Simulation summary

Q: What does OFR2 give for CoAgCuAl5 (space group P3m1)?
A: The V/N is 14.7 Å³ per atom.

Task: estimate the r2SCAN meta-GGA result for Ba3SrPd4Te4 (space group No. 5) (+0.75% isotropic strain within the (010) plane).
Answer: V/N 29.3 Å³ per atom

Task: estimate the r2SCAN+rVV10 result for Ba6Bi3Se2 (space group I4/mmm).
Answer: V/N 45.8 Å³ per atom

Task: estimate the rVV10 result for C6H4F4Cl2N2 (space group No. 2).
Answer: V/N 12.6 Å³ per atom

Task: estimate the GGA-PBEsol result for CoNiGa2 (space group No. 123) (P4/mmm site ordering, fraction of unlike pairs = 33%).
Answer: V/N 11.7 Å³ per atom

Q: What does PET-OMAD-S (machine-learned potential) give for SnPb4S2Te3 (space group No. 107)?
A: The formation energy from the elements is -0.39 eV atom⁻¹.

Q: What does HSE06 hybrid DFT give for LiOsP2O6 (space group No. 160)?
A: The largest single-site spin moment (m_max) is 2.101 μB.

Task: estimate the GGA-PBEsol result for YPd5Al4 (space group No. 123) (under uniaxial strain of +0.75% in the [100] direction) (remark: doubtful).
Answer: electronic DOS in a window of about ±0.2 eV centered on the Fermi energy 0.393 states/eV per atom

Q: What does GGA-PBEsol give for Li4WO5 (space group No. 79)?
A: The stiffness matrix element C44 is 89.32 GPa, the polycrystalline Poisson's ratio ν (Hill average) is 0.175, the v_L (polycrystal) is 5.302 km s⁻¹, the transverse elastic wave velocity in the polycrystal is 3.329 km s⁻¹ and the Debye temperature Θ_D from the average sound velocity is 528.6 K.

Task: estimate the PET-OMAD-S (machine-learned potential) result for SrO2 (space group I4/mmm) (at 12 GPa).
Answer: V/N 12.2 Å³ per atom
When SrO2 (I4/mmm) at ambient pressure is measured, the volume is 13.76 Å³/atom (diffraction).

Q: What does MS-PBEl give for GaAl4N2As3 (space group No. 119)?
A: The V/N is 17.1 Å³ per atom.

Q: What does MACE-MPA-0 (machine-learned potential) give for MoIrAu (space group No. 11)?
A: The frequency of the lowest Γ-point optical mode (negative values denote imaginary frequencies) is 71.06 cm^-1.

Q: What does r2SCAN meta-GGA give for AuCoO2 (space group No. 194) (under uniaxial strain of -0.75% in the [0001] direction)?
A: The V/N is 10.9 Å³ per atom.

Q: What does optB88-vdW give for CsGeI2Br (space group No. 47)?
A: The V/N is 40.1 Å³ per atom.

Task: estimate the SevenNet-0 (machine-learned potential) result for ZnY2SiN4 (space group No. 121) (lattice fixed to that of ZnY2GeN4).
Answer: K_0 112 GPa

Q: What does GGA-PBEsol give for BaAgSb (space group P-6m2) (remark: doubtful: the gap is so narrow that the bands may be crossed or inverted)?
A: The calculated smallest valence-to-conduction band gap at the same k-point is 0.442 eV.

Q: What does DFT-LDA give for Pb2YNbO6 (space group No. 12) (+1.6% isotropic strain within the (001) plane)?
A: The calculated VBM–CBM gap is 2.01 eV.

Q: What does r2SCAN meta-GGA give for Sb2CuCS2 (space group No. 156)?
A: The electronic DOS in a window of about ±0.2 eV centered on the Fermi energy is 0.296 states/eV per atom.

Task: estimate the BEEF-vdW result for PbO2 (space group Pnma) (remark: doubtful: the average over energy may be far from the value at the Fermi level itself, and can even change the other way).
Answer: electronic DOS in a window of about ±0.4 eV centered on the Fermi energy 0.585 states/eV per atom

Q: What does optB88-vdW give for TaMn4PtC2 (space group Immm)?
A: The magnetic moment per atom is 0.18 Bohr magnetons per atom.

Q: What does r2SCAN-L give for A15 Ti3Ir (space group No. 223) (under uniaxial strain of +1.5% in the [110] direction) (remark: doubtful: the cells may differ in a second way, such as a distortion that only some of them made, so their differences needn't come from the stated change)?
A: The electronic DOS in a window of about ±0.2 eV centered on the Fermi energy is 1.258 states/eV per atom.

Q: What does rev-vdW-DF2 give for Mn6NiBi2 (space group No. 189) (remark: doubtful)?
A: The magnetic moment per atom is 0.02 Bohr magnetons per atom.

Q: What does r2SCAN meta-GGA give for H8NC3Cl (space group No. 14) (under uniaxial strain of +2.4% in the [010] direction, other dimensions fixed)?
A: The static dielectric constant ε_0 is 4.1.

Q: What does GGA-PBEsol give for high tridymite (SiO2)?
A: The CBM effective mass is 0.58 m₀.
As measured, SiO2 (amorphous) has an electron mass of 0.5 m_e (film, tunnelling effective mass, thermally grown thin oxide, Fowler-Nordheim tunnelling).